W3Mo2S10 (Cm), sheet, 2 layers
functional: HISS
calculated minimum direct band gap: 2.206 eV

TiRu₃O₈ (P2/m, monoclinic), neutral v_Ru center (site 1 of 2), supercell size: 48 atoms
functional: mBEEF
density of states within about 0.4 eV of the Fermi energy: 0.492 states/eV per atom

Rh₅Ga₂Ge (Pbam, orthorhombic)
functional: HSEsol
density of states within about 0.4 eV of the Fermi energy: 0.367 states/eV per atom

Sc₃CoIn₂ (P4/mmm, tetragonal), (1 1 0)-oriented surface, film thickness 4.5 Å
functional: r²SCAN+rVV10
magnetic moment per atom: 0.01 μB/atom

Pt₂Cu₃ (C2/m, monoclinic), Zn_Pt center, substituted fraction x = 1/12
functional: DFT (r2SCAN)
density of states within about 0.4 eV of the Fermi energy: 0.490 states/eV per atom

La₂Ir₃CuAl₄ (C222, orthorhombic), neutral Cu_La center, supercell size: 30 atoms
functional: rev-vdW-DF2
density of states within about 0.4 eV of the Fermi energy: 0.589 states/eV per atom

Nb3VN4 (P3m1), (11-20) surface, 4.7 Å film
functional: r²SCAN+SOC
IP: 3.47 eV

CdZnSSe (Pm, monoclinic), (0 1 0)-oriented surface, film thickness 14.1 Å
functional: hybrid DFT (HSE06)
calculated minimum direct band gap: 2.572 eV
experiment: Cd0.5Zn0.5S0.5Se0.5 (wurtzite, P63mc): band gap 2.43 eV (film, 300 K, optical transmission)

MgBe₂P₂ (P3̄m1, trigonal), (112̄0)-oriented surface, film thickness 12.7 Å
functional: SOGGA
surface formation energy: 1.07 J m-2

TaNbSi₃C₅ (P3m1, trigonal), Sb_Ta center, substituted fraction x = 1/4
functional: DFT-PBEsol
density of states within about 0.4 eV of the Fermi energy: 0.334 states/eV per atom

Zn₈Se₄Te₃S (R3m, rhombohedral)
functional: DFT (r2SCAN)
me*: 0.13 m_e

Nb3W4Mo4, (100) film, about 14 Å thick (on the ordered crystal's own axes), with Ta for the outermost W
functional: DFT (LDA)
density of states within about 0.2 eV of the Fermi energy: 0.756 states/eV per atom

Nb₆WIr (Amm2, orthorhombic)
functional: DFT-PBEsol
bulk elastic modulus: 226 GPa

SrWO4 (C2/c), Al substituting for W, 1 in 4
functional: DFT-PBEsol
remark: doubtful: it relaxed to a cell whose proportions differ from the given one's by over 8%
net magnetic moment of the simulation cell (spin only): 3 μ_B
maximum local spin moment: 0.546 μ_B

Mg₂Sc₂Au₂AgZn (P4̄m2, tetragonal), neutral Au_Zn center, pure-element reservoirs, 32-atom supercell
functional: r²SCAN+D3(BJ)
formation energy: -0.85 eV

Nb2VSi2 (P4/mbm)
functional: hybrid DFT (HSE06)
calculated energy gap: 0.00 eV

HfZr2Se3Te3 (P3m1), neutral Te vacancy (site 2 of 3), 36-atom cell
functional: HSE12s
density of states within about 0.4 eV of the Fermi energy: 0.227 states/eV per atom

TiPt₂, (010)-oriented slab, slab thickness of about 8 Å
functional: DFT (LDA)
E_vac − EF: 4.83 eV

InSbS (C2/m, monoclinic), Te_S center, substituted fraction x = 1/12
functional: HSE06+D3(BJ)
calculated largest Eg near the Fermi energy: 1.503 eV
calculated HOMO-LUMO gap: 1.503 eV

GdSF (P4/nmm, tetragonal), neutral Fᵢ center, pure-element reservoirs, 24-atom supercell
functional: DFT-PBEsol
formation energy: -0.35 eV

SrBeAsH (P3m1, trigonal), (112̄0)-oriented surface, film thickness 5.9 Å
functional: hybrid DFT (HSE06)
IP: 4.43 eV

TiTa₂AlC₂ (P6₃/mmc, hexagonal)
functional: DFT (r2SCAN)
density of states within about 0.4 eV of the Fermi energy: 0.270 states/eV per atom

Pb₃SnSe₂Te₂ (Cm, monoclinic), (0 1 0)-oriented surface, film thickness 4.4 Å
functional: DFT (r2SCAN)
IP: 4.85 eV

CaV₂O₅ (Pmmn, orthorhombic), Fe_V center, substituted fraction x = 1/8
functional: DFT (r2SCAN)
remark: not the ground state
net magnetic moment of the simulation cell (spin only): 11 μ_B
maximum local spin moment: 3.736 μ_B